Simulation summary

Pt4Ag (C2/m, monoclinic), (110) slab, 7.8 Å thick layer / DFT (r2SCAN) / vacuum work function 5.2 eV
ZrSHBr (R3m, rhombohedral) / PET-OMat-S+D3(BJ) (machine-learned potential) / C44 8.08 GPa / Hill-averaged Poisson ratio 0.257
Bi2SSeI2 (Pm), sheet, 2 layers / r2SCAN+D3(BJ) / energy of cleavage 0.2 J/m²
MgNi4Ag4 (I4/mmm) / DFT (r2SCAN) / density 8.974 g cm⁻³ / average nearest-neighbour interatomic distance 2.537 Å / lattice parameter a 8.200 Å / lattice parameter c 3.801 Å / average distance from Ni to its 12 nearest neighbors 2.672 Å
SrCaPd4In2 (P-6m2), neutral Sr vacancy, 32-atom cell, from the pure elements / DFT (PBEsol) (remark: doubtful) / E_f 3.4 eV
Rh4CuAg4 (Imm2, orthorhombic) / DFT (r2SCAN) / E_form 0.3 eV atom⁻¹
CuRh2Se4 (I4_1/amd, tetragonal), Ti replacing Rh, site fraction 1/8 / DFT (r2SCAN) / electronic DOS in a window of about ±0.4 eV centered on the Fermi energy 0.392 states/eV per atom
monazite-type lanthanum vanadate, As replacing O (site 1 of 4), site fraction 1/16 / hybrid DFT (HSE06) / computed widest band gap in the vicinity of the Fermi level 1.644 eV / computed highest occupied to lowest unoccupied eigenvalue gap 1.644 eV / total spin magnetic moment of the cell 1 μ_B / maximum atom-resolved spin moment 0.376 μ_B [lab value: undoped LaVO4 (monoclinic monazite, P21/c): band gap 3.4 eV (powder, 300 K, diffuse reflectance)]
Ca3Ga5 (P2_1/m, monoclinic) / r2SCAN+SOC / electronic DOS in a window of about ±0.4 eV centered on the Fermi energy 0.269 states/eV per atom
Mg2Pd4AuBi (R-3m, rhombohedral), neutral vacancy on the Au sublattice, 32-atom supercell, referenced to the pure elements / DFT (PBEsol) / E_f 1.9 eV
YMn2O6 (P-31m, trigonal) / MGGAC / electronic DOS in a window of about ±0.4 eV centered on the Fermi energy 0.424 states/eV per atom / spin polarisation near the Fermi level 97.78 % / maximum atom-resolved spin moment 2.666 μ_B
potassium hexafluoroosmate(V) (KOsF6) (R-3, rhombohedral), (11-20) slab, 11.3 Å thick layer / DFT (PBEsol) / total magnetic moment per atom 0.4 μB/atom
CuAsSe2 (Pnma, orthorhombic) / r2SCAN+D3(BJ) / E_form -0.1 eV atom⁻¹ [lab value: CuAsSe2 (phase not stated): formation enthalpy -73.8 kJ/mol (298 K, EMF)]
MgCu2TiS4 (I-4, tetragonal) / AM05 / Hill-averaged shear modulus G_H 17.00 GPa / Hill-averaged Young's modulus 47.53 GPa / C11 94.89 GPa / C12 66.36 GPa / C13 70.60 GPa / C33 96.81 GPa
KNi2Sb2P2 (Immm, orthorhombic), (100) slab, 15.7 Å thick layer / DFT (r2SCAN) / electronic DOS in a window of about ±0.2 eV centered on the Fermi energy 0.459 states/eV per atom
Y4Ag3Ga (R-3m, rhombohedral), neutral vacancy on the Y sublattice (next to 7 Ag and 1 Ga), supercell of 32 atoms / DFT (r2SCAN) / electronic DOS in a window of about ±0.4 eV centered on the Fermi energy 0.692 states/eV per atom